Within r2SCAN, monoclinic AgCuAl$_{3}$ in Cm (+2.4% axial strain in the [100] direction) (remark: doubtful) is found to have a longest Cu bond length in the first coordination shell of 2.965 Å.

Within PBEsol, HFeO2 in Pmn21 (remark: doubtful) is found to have a distance from hydrogen to the closest atom in its first coordination shell of 1.091 Å and a longest H bond length in the first coordination shell of 1.091 Å.

Within PBEsol, rhombohedral FeCoSi$_{4}$ in R$\bar{3}$m (-2.4% axial strain in the [1$\bar{1}$00] direction) is found to have a cell parameter a of 3.720 Å, a c-axis lattice parameter of 18.69 Å, a crystal density of 4.971 g cm⁻³, a nearest-neighbor distance averaged over all atoms of 2.302 Å, a distance from iron to the closest atom in its first coordination shell of 2.306 Å and a longest Fe bond length in the first coordination shell of 2.321 Å.

Within PBE, orthorhombic ZrVMn in Imma (-0.75% axial strain in the [010] direction) is found to have a longest Mn bond length in the first coordination shell of 2.534 Å and an avg. transverse strain ε$_{T}$ of 0.271 %.

trigonal ZrSi$_{3}$O$_{8}$ in P3m1 was studied in LDA (remark: doubtful: it includes the strain energy of another functional's geometry), where its ΔH$_{f}$ equals -3.1 eV/atom.

Within PBEsol, tetragonal GeSnO$_{2}$ in P4/nmm (at 8 GPa) is found to have a calculated electronic band gap of 0.0 eV.

ScSbSeTe2 in C2/m was studied in PBE+D3(BJ) (remark: doubtful: the gap is so narrow that the bands may be crossed or inverted), where its calculated electronic band gap equals 0.0 eV.

GeFe2O4 in Fd-3m (+1.5% biaxial strain in the (111) plane) was studied in PBEsol (remark: doubtful), where its strain component in the direction normal to (111) equals -1.842 %.

Within revPBE, WC-type ZrTe (-0.75% equibiaxial strain in (0001)) (remark: doubtful) is found to have an average DOS within approximately ±0.2 eV of the Fermi level of 0.148 states/eV per atom.

Experiment gives TlCl (Pm-3m) a smallest direct gap of 3.41 eV (CsCl structure, 4.2 K, X6+ to X6-). Within B3PW91, TlCl in Pm-3m is found to have a calculated minimum direct band gap of 3.199 eV.

orthorhombic FeCoNi$_{2}$ in Pmm2 (-2.4% equibiaxial strain in (100)) was studied in MEAM (force field), where its elastic strain energy equals 12.41 meV per atom and its average of the two in-plane principal stresses (tension taken as positive) equals -7.616 GPa.

trigonal Na$_{2}$SO in P31m was studied in MACE-MPA-0 (machine-learned potential), where its lowest zone-centre optic mode frequency (negative when imaginary) equals 47.39 cm⁻¹.

vacancy-ordered double perovskite Cs2MoCl6 in Fm-3m was studied in HSE03, where its calculated electronic band gap equals 0.0 eV.

cubic Zn$_{2}$CdPb in F$\bar{4}$3m was studied in LAK, where its volume equals 24 Å^3/atom.

Within LDA (VWN), trigonal SbBP$_{2}$ in P3m1 is found to have an average DOS within approximately ±0.2 eV of the Fermi level of 0.251 states/eV per atom and a mean Fermi speed of 11.75 10⁵ m/s.

tetragonal Mn$_{2}$Sb in P4/nmm (AFM stacking of FM (100) layers) was studied in r2SCAN, where its average DOS within approximately ±0.2 eV of the Fermi level equals 0.664 states/eV per atom.

trigonal SnSi$_{4}$C$_{5}$ in P3m1 (-0.75% equibiaxial strain in (0001)) was studied in LDA, where its calculated electronic band gap equals 0.7 eV.

Within PBEsol, Cu2GaScO4 in P-3m1 is found to have a ΔH$_{f}$ of -1.9 eV/atom.

Hf3NbN4 in R-3m was studied in vdW-DF-cx, where its ΔH$_{f}$ equals -2.0 eV/atom.

Within LDA, hexagonal HfTaN$_{2}$ in P$\bar{6}$m2 is found to have an average DOS within approximately ±0.2 eV of the Fermi level of 0.321 states/eV per atom and a mean Fermi speed of 4.950 10⁵ m/s.

When Mg2Sn (Fm-3m) is measured, the smallest direct gap is 1.2 eV. antifluorite Mg$_{2}$Sn in Fm$\bar{3}$m was studied in GW (G0W0@PBE), where its calculated minimum direct band gap equals 2.023 eV.

Within PET-OMat-S (machine-learned potential), WMoP2Cl2 in P-6m2 (remark: doubtful: it includes the strain energy of another functional's geometry) is found to have a ΔH$_{f}$ of 0.0 eV/atom.

A 2D form of P$_{2}$Te$_{2}$S was studied in PBE+rVV10L, where its electron affinity χ equals 3.9 eV.

In experiments on GaN (F-43m), the band gap is 3.3 eV (zincblende, 0 K, direct). Within HSE06@PBE, cubic GaN is found to have a calculated electronic band gap of 3.0 eV.

Within PET-OMat-S (machine-learned potential), rhombohedral AgZrS$_{2}$ in R3m is found to have a volume of 20 Å^3/atom.

hexagonal Sc$_{2}$GaAlO$_{6}$ in P$\bar{6}$m2 (at 12 GPa) was studied in HSE06, where its calculated minimum direct band gap equals 5.822 eV.

In the lab, Ni (Fm-3m) shows a volume of 10.94 Å³/atom (293 K, diffraction). Within ADP (force field), Ni in Fm-3m (started as fcc) is found to have a volume of 11 Å^3/atom.

Measurements on SbSI (Pnma) find a = 8.52, b = 4.1, c = 10.13 Å (diffraction, on the paper's own axes). Measurements on unstrained SbSI (Pnma) find a density of 5.33 g/cm³ (308 K, X-ray). SbSI in Pnma (+1% biaxial strain in the (001) plane) was studied in PBE+D3(BJ), where its cell parameter a equals 8.518 Å, its b equals 4.097 Å, its c-axis lattice parameter equals 10.02 Å, its crystal density equals 5.332 g cm⁻³, its nearest-neighbor distance averaged over all atoms equals 2.708 Å and its distance from antimony to the closest atom in its first coordination shell equals 2.503 Å.

Within r2SCAN, rhombohedral Ba$_{2}$LaSbO$_{6}$ in R$\bar{3}$ ((0001) in-plane biaxial strain of +2%, no out-of-plane cell relaxation) is found to have a lowest zone-centre optic mode frequency (negative when imaginary) of 56.10 cm⁻¹.

Within PET-MAD-S 1.6+D3(BJ) (machine-learned potential), Ag2CaH2Cl2 in P4/mmm (remark: without LO-TO splitting) is found to have a highest phonon wavenumber at q = 0 (without LO–TO splitting) of 1730 cm⁻¹.

Within r2SCAN, WGeSi in C2/m (-2.4% biaxial strain in the (010) plane) is found to have a volume of 14 Å^3/atom.

Within PBE+D3, orthorhombic BiSbTe$_{3}$ in Pmc2$_{1}$ is found to have a calculated minimum direct band gap of 0.365 eV.